First-principles data

[EAM (force field)] Ni3Fe (space group P4/mmm): volume = 10.6 Å³/atom [expt.: Ni3Fe (Pm-3m): volume 11.14 Å³/atom (diffraction)]
[DFT (r2SCAN)] sodalite-type Ca4Al6O13, As on the O site (3-fold site), 1-in-26 replacement: net spin moment of the cell = 1 μB, largest spin moment on one atom = 0.409 μB
[DFT (PBEsol)] Al5 As7 Ga3 P1 (space group Pm): shear modulus (Hill average) = 41.62 GPa, Young's modulus (Hill average) = 104.9 GPa, Poisson's ratio (Hill average) = 0.261, Vickers hardness (empirical estimate) = 6.284 GPa
[DFT (PBEsol)] Er1 Ga1 Pd1 (0 0 1) surface (space group Pnma), slab thickness = 3.8 Å: work function = 2.84 eV
[rVV10] Ga2 In2 Se3 Te1 (space group Pm): volume = 29.6 Å³/atom
[DFT (PBEsol)] Fe1 Hf5 Sn2 Zr1 (space group Amm2): density of states within about 0.4 eV of the Fermi level = 0.899 states/eV per atom, energy of mixing from Zr6FeSn2 and Hf6FeSn2 in the P-62m structure = 10.64 meV/atom
[mBEEF] Ni4 Si12 Ti1 Zr1 (space group C2/m) (remark: doubtful: it includes the strain energy of another functional's geometry): energy of mixing from TiNi2Si6 and ZrNi2Si6 in the Immm structure = 10.38 meV/atom
[DFT (PBEsol)] Ca3MgIn4 (space group P4/mmm), (110) surface, 7.9 Å film (remark: doubtful: the cell's symmetry or starting geometry may have kept it from a lower structure): surface energy = 0.67 J/m2
[hybrid DFT (HSE06)] Y2ScN3 (space group P-3m1), (11-20) surface, 10.0 Å film: electron affinity = 1.90 eV
[DFT (r2SCAN)] Sr2NiZn2P3 (space group P63/mmc), Cu substituting for Zn, 1 in 12: substitution energy = 0.88 eV
[DFT (PBEsol)] SrLa4Ag5 (space group P4/mmm): volume = 26.9 Å³/atom
[r²SCAN+rVV10] SnHg3S4 (space group P-43m): theoretical band gap = 0.46 eV
[WC] Hf1 O8 Si1 Ti1 Zr1 (space group I-4) (remark: doubtful: it includes the strain energy of another functional's geometry): formation energy = -3.28 eV/atom
[vdW-DF3-opt2] Ag3 P1 Se4 (space group Pmn21), S on the Se site (site 1 of 3), 1-in-16 replacement (remark: doubtful: it includes the strain energy of another functional's geometry): substitution energy = -0.35 eV
[MS1] Ag1 Ca2 In1 (0 0 1) surface (space group Pmma), slab thickness = 10.5 Å: work function = 3.34 eV
[PET-MAD-S 1.6 (machine-learned potential)] Cl3 F3 Lu1 Y1 (space group Fmm2): formation energy = -3.47 eV/atom
[vdW-DF2] Ni4 O8 Sr1 (space group R-3m), Ir on the Ni site (site 1 of 2), 1-in-8 replacement: density of states within about 0.4 eV of the Fermi level = 0.557 states/eV per atom, spin polarisation near the Fermi level = 42.07 %, net spin moment of the cell = 2.748 μB, largest spin moment on one atom = 1.128 μB
[DFT-LDA] C1 Ge7 Si4 (space group Cm), neutral H at an interstitial site, calculated in a cell of 36 atoms: density of states within about 0.4 eV of the Fermi level = 0.107 states/eV per atom
[GAM] Ag1 In1 Pd1 Zn1 (1 1 0) surface (space group F-43m), slab thickness = 6.8 Å: surface energy = 0.80 J/m2
[DFT (r2SCAN)] Ir1 V3 Zr2 (space group P63/mmc), neutral vanadium-on-Ir antisite defect, calculated in a cell of 36 atoms: mean outward shift of the defect site's first shell of neighbours = -0.012 Å, largest shift of a host atom = 0.017 Å
[optB86b-vdW] rock-salt PbTe (space group Fm-3m), Re on the Pb site, with 3.7% rhenium (remark: doubtful: the moment doesn't fit the electron count, so bands are partly filled on this k-mesh): net spin moment of the cell = 1.838 μB, largest spin moment on one atom = 1.190 μB
[PBEsol+DMFT] L1₁-ordered PtCu, Mo on the Cu site, 1-in-16 replacement: largest lasting moment of a d shell in the paramagnet = 0.765 μB, largest instantaneous moment of a d shell = 1.930 μB
[PET-OMat-S (machine-learned potential)] Bi2 Hg1 Sn2 (space group P4/mbm): formation energy = 0.10 eV/atom
[DFT (r2SCAN)] Fe2TlS2 (space group I4/mmm), Co substituting for Fe, 1 in 10: density of states within about 0.4 eV of the Fermi level = 0.527 states/eV per atom